β-InSe | revPBE+D3(BJ) | shear modulus (VRH average) 15.74 GPa | Hill-averaged Young's modulus 40.30 GPa | elastic constant C11 64.88 GPa | elastic constant C12 22.58 GPa | elastic constant C13 16.33 GPa
Hf3Si5C8 [P-4, #81] | PET-OMAD-S (machine-learned potential) | shear modulus (VRH average) 65.11 GPa | Hill-averaged Young's modulus 174.6 GPa | elastic constant C11 267.8 GPa | elastic constant C12 138.1 GPa | elastic constant C13 152.3 GPa | elastic constant C33 225.5 GPa
Co3RhRu2Ta2 [C2/m, #12] | MACE-MPA-0 (machine-learned potential) | shear modulus (VRH average) 111.0 GPa | Hill-averaged Young's modulus 290.5 GPa
ZrZnO3 [R3c, #161] | SevenNet-0 (machine-learned potential) | shear modulus (VRH average) 60.52 GPa | Hill-averaged Young's modulus 161.7 GPa | VRH Poisson's ratio 0.336 | longitudinal wave velocity of the polycrystalline aggregate 6.620 km s⁻¹ | shear sound speed (polycrystalline) 3.288 km s⁻¹ | Debye temperature Θ_D from the average sound velocity 478.0 K
MoW2ZrN4 [P2/m, #10] | SevenNet-0 (machine-learned potential) | shear modulus (VRH average) 116.9 GPa | Hill-averaged Young's modulus 315.9 GPa | VRH Poisson's ratio 0.352 | longitudinal wave velocity of the polycrystalline aggregate 6.535 km s⁻¹ | shear sound speed (polycrystalline) 3.126 km s⁻¹ | Debye temperature Θ_D from the average sound velocity 476.4 K
WZ InAs | PBEsol+D3(BJ) (remark: doubtful) | shear modulus (VRH average) 23.55 GPa | Hill-averaged Young's modulus 62.70 GPa | elastic constant C11 94.78 GPa | elastic constant C12 52.89 GPa | elastic constant C13 35.90 GPa | elastic constant C33 117.6 GPa [experiment: InAs (F-43m): shear modulus = 29.5 GPa (isotropic average of measured elastic constants), Young's modulus = 76 GPa (polycrystal)]
GaPO4 [I-4, #82] | r2SCAN | shear modulus (VRH average) 19.93 GPa | Hill-averaged Young's modulus 47.67 GPa | elastic constant C11 59.52 GPa | elastic constant C12 -9.92 GPa | elastic constant C13 22.79 GPa
ordered InSb0.75P0.25 [P-43m, #215] | PET-OMAD-S (machine-learned potential) | shear modulus (VRH average) 19.69 GPa | Hill-averaged Young's modulus 51.86 GPa | elastic constant C11 64.35 GPa | elastic constant C12 38.63 GPa | elastic constant C44 26.21 GPa | VRH Poisson's ratio 0.317
Co3PtRu2Ta2 [C2/m, #12] | MACE-MPA-0 (machine-learned potential) | shear modulus (VRH average) 120.5 GPa | Hill-averaged Young's modulus 313.6 GPa
W4Se5Te3 [Cm] | PET-MAD-S 1.6+D3(BJ) (machine-learned potential) | shear modulus (VRH average) 26.67 GPa | Hill-averaged Young's modulus 66.19 GPa | VRH Poisson's ratio 0.241
W | GFN1-xTB (tight binding) | shear modulus (VRH average) 143.4 GPa | Hill-averaged Young's modulus 368.5 GPa | elastic constant C11 431.6 GPa | elastic constant C12 212.1 GPa | elastic constant C44 171.6 GPa | VRH Poisson's ratio 0.285 [experiment: shear modulus = 150 GPa (soft), Young's modulus = 411 GPa (fiber), C11 = 515 GPa (single crystal), C12 = 198 GPa (bcc, single crystal, 298 K), C44 = 161 GPa (single crystal, 293 K), Poisson's ratio = 0.27 (298 K, typical handbook value, wrought metal)]
NbLaBa2O6 [C2/m, #12] | PBE | shear modulus (VRH average) 42.87 GPa | Hill-averaged Young's modulus 114.8 GPa | VRH Poisson's ratio 0.339 | longitudinal wave velocity of the polycrystalline aggregate 5.402 km s⁻¹ | shear sound speed (polycrystalline) 2.665 km s⁻¹
Ni3PdGe4 [Pm, #6] | SevenNet-0 (machine-learned potential) | shear modulus (VRH average) 27.67 GPa | Hill-averaged Young's modulus 77.64 GPa | VRH Poisson's ratio 0.403 | longitudinal wave velocity of the polycrystalline aggregate 4.534 km s⁻¹ | shear sound speed (polycrystalline) 1.829 km s⁻¹ | Debye temperature Θ_D from the average sound velocity 253.6 K
OsSe2 [Pnnm, #58] | PET-MAD-S 1.6 (machine-learned potential) | shear modulus (VRH average) 106.4 GPa | Hill-averaged Young's modulus 263.1 GPa
NbBiLi2O6 [R-3, #148] | SevenNet-0 (machine-learned potential) | shear modulus (VRH average) 57.98 GPa | Hill-averaged Young's modulus 144.1 GPa | elastic constant C11 172.0 GPa | elastic constant C12 47.58 GPa | elastic constant C13 60.33 GPa | elastic constant C33 158.5 GPa
CuPt-ordered In0.5Ga0.5As | LDA | shear modulus (VRH average) 33.51 GPa | Hill-averaged Young's modulus 85.66 GPa | elastic constant C11 112.8 GPa | elastic constant C12 41.62 GPa | elastic constant C13 35.82 GPa | elastic constant C33 127.6 GPa
ordered AlP0.25As0.5Sb0.25 [Pm, #6] | MACE-MPA-0 (machine-learned potential) | shear modulus (VRH average) 34.31 GPa | Hill-averaged Young's modulus 89.44 GPa
VTi2CN2 [C2/m, #12], C2/m configuration | PET-MAD-S 1.6 (machine-learned potential) | shear modulus (VRH average) 155.9 GPa | Hill-averaged Young's modulus 392.2 GPa | highest Gamma-point phonon wavenumber of the calculated cell 654.3 cm⁻¹ | ΔE vs. Immm order -12.18 meV/atom | VRH Poisson's ratio 0.258 | longitudinal wave velocity of the polycrystalline aggregate 9.339 km s⁻¹
Zn6P3As [R-3m] | PET-MAD-S 1.6 (machine-learned potential) | shear modulus (VRH average) 38.73 GPa | Hill-averaged Young's modulus 99.34 GPa | elastic constant C11 134.9 GPa | elastic constant C12 54.97 GPa | elastic constant C13 42.48 GPa | elastic constant C33 135.8 GPa
TaZrC2 [R-3m] | PET-OMat-S (machine-learned potential) | shear modulus (VRH average) 185.1 GPa | Hill-averaged Young's modulus 449.6 GPa | elastic constant C11 499.5 GPa | elastic constant C12 133.1 GPa | elastic constant C13 156.2 GPa | elastic constant C33 474.0 GPa
Mn2LaGe2C [P4/mmm, #123] | MACE-MPA-0 (machine-learned potential) | shear modulus (VRH average) 56.61 GPa | Hill-averaged Young's modulus 143.1 GPa | elastic constant C11 225.6 GPa | elastic constant C12 77.41 GPa | elastic constant C13 66.16 GPa | elastic constant C33 106.4 GPa
InBPSb [R3m], at 3 GPa | r2SCAN | shear modulus (VRH average) 50.69 GPa | Hill-averaged Young's modulus 128.1 GPa | elastic constant C11 161.6 GPa | elastic constant C12 49.82 GPa | elastic constant C13 45.59 GPa
AlSc5N6 [C2/m, #12] | PET-MAD-S 1.6+D3(BJ) (machine-learned potential) | shear modulus (VRH average) 170.6 GPa | Hill-averaged Young's modulus 403.7 GPa | VRH Poisson's ratio 0.183 | longitudinal wave velocity of the polycrystalline aggregate 10.04 km s⁻¹ | shear sound speed (polycrystalline) 6.255 km s⁻¹ | Debye temperature Θ_D from the average sound velocity 932.6 K
cinnabar-type HgSe | PBE+D3(BJ) | shear modulus (VRH average) 14.64 GPa | Hill-averaged Young's modulus 37.51 GPa | E − E_ZB -14.36 meV/atom | VRH Poisson's ratio 0.281 [experiment: HgSe (F-43m): shear modulus = 14.8 GPa (isotropic average of measured elastic constants), Poisson's ratio = 0.361 (isotropic average of measured elastic constants)]